Computed values

BaSeO3 (P21/m), (010) surface, 8.5 Å film
functional: HSE06@PBE
calculated band gap: 5.05 eV

YScTa2O8 (P1)
functional: GW (G0W0@PBE)
calculated band gap: 5.16 eV

bcc iron, (110) surface plane, 13.8-Å-thick slab
functional: DFT-PBEsol
calculated band gap: 0.00 eV
lab value: bulk Fe (Im-3m): band gap 0 eV (a metal, no gap)

Cu3PtAl12 (Im-3m)
functional: DFT (LDA)
calculated band gap: 0.00 eV

potassium lead tribromide (KPbBr3) (Amm2)
functional: LAK
calculated band gap: 2.76 eV

ordered AlP0.6As0.4 (R3m), (11-20) surface plane, 4.0-Å-thick slab
functional: PBE+D3(BJ)
calculated band gap: 2.12 eV

ordered Si1.5Ge0.5C (C2), (100) surface plane, 9.9-Å-thick slab
functional: HSE06@PBE
calculated band gap: 1.07 eV

Ga2AlAs3 (I-4m2)
functional: HSEsol
remark: doubtful: the result may owe much to the strain of another method's geometry
calculated band gap: 1.33 eV

MgCdAl2Ga2O8 (Imm2)
functional: DFT-PBEsol
calculated band gap: 2.79 eV

BaCO3 (Pnma), (001) surface, 17.7 Å film
functional: HSE06@PBE
calculated band gap: 4.94 eV

tin dioxide (SnO2) (P3221), (0001) surface plane, 8.3-Å-thick slab
functional: HSE06@PBE
calculated band gap: 3.38 eV
lab value: bulk SnO2 (rutile, P42/mnm): band gap 3.7 eV (0 K)

MgZnCdO3 (Cm)
functional: HSE06@PBE
calculated band gap: 2.45 eV

ilmenite-type LiNbO3 (R-3)
functional: HSE03
calculated band gap: 5.17 eV
lab value: LiNbO3 (trigonal, R3c): band gap 4.2 eV (single crystal)

β-gallium(III) oxide (C2/m), (100) surface plane, 17.9-Å-thick slab
functional: HSE06@PBE
calculated band gap: 3.96 eV
lab value: bulk Ga2O3 (β, C2/m): optical gap 4.7 eV (single crystal, (100) face, UV transmission)

β-silicon nitride, (0001) surface plane, 5.8-Å-thick slab
functional: DFT-PBE
calculated band gap: 2.28 eV
lab value: bulk Si3N4 (amorphous): band gap 5.0 eV (stoichiometric)

ordered AlAs0.5Sb0.5 (P3m1), (11-20) surface plane, 6.3-Å-thick slab
functional: DFT-PBEsol
calculated band gap: 0.52 eV

Cd3SSeTe (Imm2), (010) surface plane, 8.9-Å-thick slab
functional: HSE06@PBE
calculated band gap: 1.82 eV

silver copper sulfide (AgCuS) (Cmcm), (100) surface plane, 7.8-Å-thick slab
functional: DFT-PBE
calculated band gap: 1.66 eV
lab value: bulk AgCuS (room-temperature orthorhombic (beta), Cmc21): band gap 0.9 eV (optical diffuse reflectance)

niobium (Nb), (110) thin film, around 9 Å in thickness
functional: DFT-PBEsol
calculated band gap: 0.00 eV

ordered Ge0.5Si0.5O2 (Cmmm)
functional: MS2
calculated band gap: 3.36 eV

NiNbO4 (P2/c), (001) surface, 9.9 Å film
functional: DFT-HSE06
calculated band gap: 1.89 eV

cesium chloride (CsCl) (Pm-3m)
functional: HSE06@PBE
calculated band gap: 6.52 eV
lab value: band gap 8.3 eV

L12 TiCo3 (Pm-3m), (111) surface plane, 8.2-Å-thick slab
functional: DFT-r2SCAN
remark: doubtful
calculated band gap: 0.00 eV

β-mercury sulfide (F-43m), (110) surface plane, 12.5-Å-thick slab
functional: PBEsol+D3(BJ)
calculated band gap: 0.65 eV
lab value: HgS (F-43m): optical gap 0.54 eV (film, absorption edge from transmission and reflection)